DFT results

r2SCAN run on lanthanum rhodium antimonide LaRhSb (#216) finished: atomic volume = 25.7 Å³/atom
r2SCAN run on SrO2 (I4/mmm) finished: atomic volume = 13.9 Å³/atom [experiment: volume 13.76 Å³/atom (diffraction)]
r2SCAN run on UPt3 (I4/mmm) finished: atomic volume = 17.9 Å³/atom [experiment: UPt3 (P63/mmc): volume 17.62 Å³/atom (diffraction)]
r2SCAN run on barium copper sulfide BaCu5S4 (#8) finished: atomic volume = 17.9 Å³/atom
r²SCAN+rVV10 run on sodium yttrium titanium oxide NaYTiO4 (#113) finished: atomic volume = 12.4 Å³/atom
r²SCAN+rVV10 run on TlBO3 (#182) finished: atomic volume = 11.6 Å³/atom
r2SCAN run on intermetallic Cu4CdIn (#216) finished: atomic volume = 14.5 Å³/atom
HSE06+D3 run on CsSb4O6Cl (#191) finished: atomic volume = 22.4 Å³/atom
r²SCAN+rVV10 run on barium yttrium telluride BaY2Te4 (#62) finished: atomic volume = 35.3 Å³/atom [experiment: volume 34.95 Å³/atom (diffraction)]
r2SCAN run on TlAsSe2 (P21) finished: atomic volume = 30.4 Å³/atom [experiment: TlAsSe2 (P21/c): volume 27.29 Å³/atom (293 K, diffraction)]
r2SCAN run on intermetallic Y4MgNi4 (#71) finished: atomic volume = 20.6 Å³/atom
r2SCAN run on BaNbAsO5 (#62) finished: atomic volume = 15.7 Å³/atom
r2SCAN run on palladium platinum tin phosphide Pd4PtSnP (#25) finished: atomic volume = 15.7 Å³/atom
r2SCAN run on titanium antimonide Ti2Sb (#139) finished: atomic volume = 18.9 Å³/atom
r²SCAN+rVV10 run on Th3N3Te2 (#139) finished: atomic volume = 22.9 Å³/atom
r²SCAN+rVV10 run on 4H-Ge (#194) finished: atomic volume = 22.6 Å³/atom [experiment: Ge (Fd-3m): volume 22.64 Å³/atom (298 K, diffraction)]
r²SCANh run on rock salt CsH finished: atomic volume = 32.5 Å³/atom [experiment: volume 32.40 Å³/atom (diffraction)]
r²SCAN+rVV10 run on sodium magnesium mercury fluoride Na4MgHgF8 (#10) finished: atomic volume = 12.6 Å³/atom
r2SCAN run on Mg2SiS4 (Fd-3m) finished: atomic volume = 18.8 Å³/atom
HSE06+D3 run on ordered Ga0.25Al0.75As (#156) finished: atomic volume = 22.1 Å³/atom
PBE run on BaRh2B2 (I4/mmm) finished: atomic volume = 17.7 Å³/atom [experiment: volume 17.24 Å³/atom (diffraction)]
r2SCAN run on intermetallic Mg2Cu3Ga (#166) finished: atomic volume = 14.5 Å³/atom
r²SCAN+rVV10 run on LuAsSe (#129) finished: atomic volume = 20.8 Å³/atom
r2SCAN run on GdO(OH) (#11) finished: atomic volume = 11.6 Å³/atom